Calculated properties

| Compound | Symmetry | Functional | Remark | Result | experimental value |
|---|---|---|---|---|---|
| CoV2O4(OH) | Cc | DFT (r2SCAN) | - | largest atomic moment 2.53 μB; magnetisation 0.00 T; lead of parallel spins over the best other order -112 meV per magnetic atom | - |
| Ba2Ni3F12 | P-1 | r2SCAN+U | the magnetic order is undecided | largest atomic moment 1.75 μB; magnetisation 0.20 T; lead of parallel spins over the best other order 0.0 meV per magnetic atom | - |
| Fe2O3 | Cm | DFT (r2SCAN) | - | largest atomic moment 3.76 μB; magnetisation 0.00 T; lead of parallel spins over the best other order -332 meV per magnetic atom | Fe2O3 (α, corundum, R-3c): ordered moment 5 μB (for Fe, approximate, neutron diffraction); Fe2O3 (γ, spinel, Fd-3m): saturation magnetisation 0.52 T (293 K) |
| Gd4Cu5Zn3 | Pm | DFT (PBE) | - | largest atomic moment 6.99 μB; magnetisation 0.00 T; size of the spin polarisation at Fermi level 0.0 %; lead of parallel spins over the best other order -13 meV per magnetic atom | - |
| K13Fe4O17 | P-1 | DFT (r2SCAN) | - | largest atomic moment 2.06 μB; magnetisation 0.22 T; lead of parallel spins over the best other order 1 meV per magnetic atom | - |
| Gd2ReO5 | I4/m | DFT (r2SCAN) | - | largest atomic moment 6.86 μB; magnetisation 0.00 T; lead of parallel spins over the best other order -2 meV per magnetic atom | - |
| Rb3MoBr6 | R-3c | r2SCAN+rVV10 | - | largest atomic moment 2.20 μB; magnetisation 0.00 T; lead of parallel spins over the best other order -2 meV per magnetic atom | - |
| CoCr5O9 | P-1 | r2SCANh | - | largest atomic moment 2.39 μB; magnetisation 0.00 T; lead of parallel spins over the best other order -51 meV per magnetic atom | - |
| Ba2Co2O5 | Ama2 | r2SCAN+U | - | largest atomic moment 2.71 μB; magnetisation 0.00 T; lead of parallel spins over the best other order -97 meV per magnetic atom | - |
| Ni2GaOF5 | I4_1md | DFT (r2SCAN) | - | largest atomic moment 1.71 μB; magnetisation 0.00 T; lead of parallel spins over the best other order -20 meV per magnetic atom | - |
| K2CoTiO4 | I-4 | r2SCAN+U | - | largest atomic moment 2.48 μB; magnetisation 0.00 T; lead of parallel spins over the best other order -3 meV per magnetic atom | - |
| NiFeO(AsO4) | C2/c | r2SCAN+U | - | largest atomic moment 3.98 μB; magnetisation 0.00 T; lead of parallel spins over the best other order -57.6 meV per magnetic atom | - |
| FeBrF2 | Immm | r2SCAN+U | - | largest atomic moment 3.96 μB; magnetisation 0.00 T; lead of parallel spins over the best other order -66 meV per magnetic atom | - |
| UIr2AlSi | P4/nmm | DFT (r2SCAN) | - | largest atomic moment 2.18 μB; magnetisation 0.00 T; size of the spin polarisation at Fermi level 0.0 %; lead of parallel spins over the best other order -161.7 meV per magnetic atom | - |
| K2CuFeCl6 | P2_1 | r2SCAN+rVV10 | the magnetic order is undecided | largest atomic moment 3.64 μB; magnetisation 0.26 T; size of the spin polarisation at Fermi level 100 % | - |
| TaFeB3 | Cmcm | DFT (r2SCAN) | - | largest atomic moment 1.70 μB; magnetisation 0.00 T; size of the spin polarisation at Fermi level 0.0 %; lead of parallel spins over the best other order -61 meV per magnetic atom | - |
| Fe5TiNbO12 | R3 | r2SCAN+rVV10 | - | largest atomic moment 3.81 μB; magnetisation 0.29 T; lead of parallel spins over the best other order -267.9 meV per magnetic atom | - |
| LaCrSe2Cl | Cmcm | DFT (r2SCAN) | - | largest atomic moment 3.58 μB; magnetisation 0.00 T; lead of parallel spins over the best other order -16 meV per magnetic atom | - |
| Lu2Co11Zn6 | R-3m | DFT (r2SCAN) | - | largest atomic moment 1.91 μB; magnetisation 0.82 T; size of the spin polarisation at Fermi level 34 %; lead of parallel spins over the best other order 74 meV per magnetic atom | - |
| MnScRuO6 | P312 | DFT (r2SCAN) | - | largest atomic moment 2.45 μB; magnetisation 0.00 T; lead of parallel spins over the best other order -34 meV per magnetic atom | - |
| Ag2MnV2O8 | Cm | r2SCAN+U | - | largest atomic moment 2.60 μB; magnetisation 0.00 T; lead of parallel spins over the best other order -1 meV per magnetic atom | - |
| KPbNbTcO6 | Ima2 | r2SCAN+rVV10 | the magnetic order is undecided | largest atomic moment 1.30 μB; magnetisation 0.00 T; size of the spin polarisation at Fermi level 0.0 %; lead of parallel spins over the best other order 0.0 meV per magnetic atom | - |
| Mn2VO4 | C2/c | r2SCAN+U | - | largest atomic moment 4.01 μB; magnetisation 0.00 T; lead of parallel spins over the best other order -18 meV per magnetic atom | - |
| Mn2Co4SnSb | P4/mmm | DFT (r2SCAN) | - | largest atomic moment 3.49 μB; magnetisation 1.22 T; size of the spin polarisation at Fermi level 81 %; lead of parallel spins over the best other order 166 meV per magnetic atom | Co2MnSn0.5Sb0.5 (alloy, Fm-3m): saturation moment per atom 1.315 μB (5 K, SQUID) |